Task: estimate the LDA result for Na₂Rh in #225 (at 4 GPa).
Answer: theoretical band-gap energy 0.00 eV

Task: estimate the PBEsol result for LiScC in #216 (+2% uniaxial strain along [111]).
Answer: frequency of the lowest Γ-point optical mode (negative values denote imaginary frequencies) 456.4 cm^-1

Q: What does LDA give for AlB2-type YB2 in P6/mmm?
A: The mean atomic volume is 11.6 A^3/atom.
Experiment gives it a volume of 11.98 Å³/atom (diffraction).

Task: estimate the HSE06 result for Ti₃O in #167 (on the lattice of Zr3O).
Answer: frequency of the lowest Γ-point optical mode (negative values denote imaginary frequencies) -57.53 cm^-1

Task: estimate the PET-OMat-S (machine-learned potential) result for Ag₄Sn₂S₂Te₃Se in #1.
Answer: frequency of the lowest Γ-point optical mode (negative values denote imaginary frequencies) 23.39 cm^-1

Task: estimate the r2SCAN result for Be4Se3O in P-43m (on the lattice of Be4S3O).
Answer: mean nearest-neighbour distance 1.850 angstrom and mean bond length between the Se site and its 4 nearest neighbours 2.118 angstrom

Q: What does HSE06 give for Zn4CdS2Te3 in Cm?
A: The maximum zone-centre phonon frequency ω_max of the modelled cell is 299.4 cm^-1 and the Cd₅S₂Te₃–Zn₅S₂Te₃ mixing energy (Imm2 endmembers as reference) is -2.490 meV atom⁻¹.

Q: What does r2SCAN give for ordered Zr₂Ge₀.₅Si₀.₅ in #97?
A: The DOS within ~0.4 eV of EF is 0.521 states/eV per atom and the maximum zone-centre phonon frequency ω_max of the modelled cell is 322.2 cm^-1.

Q: What does HSE06 give for Ba₉Te₂Se in #12?
A: The theoretical band-gap energy is 0.00 eV.

Task: estimate the Stillinger-Weber (force field) result for Zn₅S₃SeTe in #160.
Answer: frequency of the lowest Γ-point optical mode (negative values denote imaginary frequencies) 46.55 cm^-1

Task: estimate the r2SCAN+D3(BJ) result for HfZrBr₅Cl in #8.
Answer: crystal density 4.836 g/cc, mean nearest-neighbour distance 2.613 angstrom, lattice parameter along the a axis 6.665 angstrom, cell length b 11.73 angstrom, lattice parameter c 6.188 angstrom and lattice angle β of the conventional cell 90.37 °

Q: What does r2SCAN give for TiMoGe₄ in #12?
A: The E_f is -0.18 eV/atom.

Q: What does PET-OMAD-S (machine-learned potential) give for LiCaRuGa₃ in #160?
A: The frequency of the lowest Γ-point optical mode (negative values denote imaginary frequencies) is 101.9 cm^-1.

Q: What does SCAN give for MgTi₂Sn in #123 (remark: doubtful: it includes the strain energy of another functional's geometry)?
A: The E_f is -0.24 eV/atom.

Task: estimate the r2SCAN+rVV10+SOC result for Mg3ZnSe4 in I-42m.
Answer: mean atomic volume 25.1 A^3/atom

Q: What does SevenNet-0 (machine-learned potential) give for MgY2SiO6 in I4/m?
A: The frequency of the lowest Γ-point optical mode (negative values denote imaginary frequencies) is -167.1 cm^-1.

Task: estimate the HSE06 result for Pb₂CdS₂Se in #8 (+3% biaxial strain in the (001) plane, other dimensions held).
Answer: theoretical band-gap energy 1.69 eV

Q: What does PET-MAD-S 1.6 (machine-learned potential) give for KNaSe₆At₂ in #146 (remark: without LO-TO splitting)?
A: The top zone-centre optical mode is 267 cm^-1.

Q: What does LDA (VWN) give for VS₂ in #194 (on the lattice of NbS2)?
A: The maximum local spin moment is 0.629 μB.

Task: estimate the PBEsol result for K₂LiI₂Br in #71.
Answer: bulk modulus K 15 GPa

Task: estimate the PET-OMAD-S+D3(BJ) (machine-learned potential) result for LiAgGa2S4 in I-42m.
Answer: E_f -0.84 eV/atom

Q: What does PET-MAD-S 1.6+D3(BJ) (machine-learned potential) give for Cd₂HgZnSe₄ in #156?
A: The elastic constant C44 is 14.46 GPa, the Poisson's ratio (Voigt–Reuss–Hill average) is 0.356, the longitudinal acoustic velocity (polycrystalline average) is 3.469 km s⁻¹, the polycrystalline shear wave velocity is 1.641 km s⁻¹ and the Debye temperature from elastic constants is 183.3 K.

Task: estimate the PET-MAD-S 1.6 (machine-learned potential) result for NbZrTa₂Si₂ in #42.
Answer: bulk modulus K 160 GPa

Task: estimate the PET-OMat-S (machine-learned potential) result for VCrNi10 in C2/m.
Answer: Voigt–Reuss–Hill shear modulus 97.05 GPa, Young's modulus (Voigt–Reuss–Hill average) 250.4 GPa, maximum zone-centre phonon frequency ω_max of the modelled cell 298.1 cm^-1, CrNi₅–VNi₅ mixing energy (Cmmm endmembers as reference) -1.466 meV atom⁻¹, Poisson's ratio (Voigt–Reuss–Hill average) 0.290 and longitudinal acoustic velocity (polycrystalline average) 6.131 km s⁻¹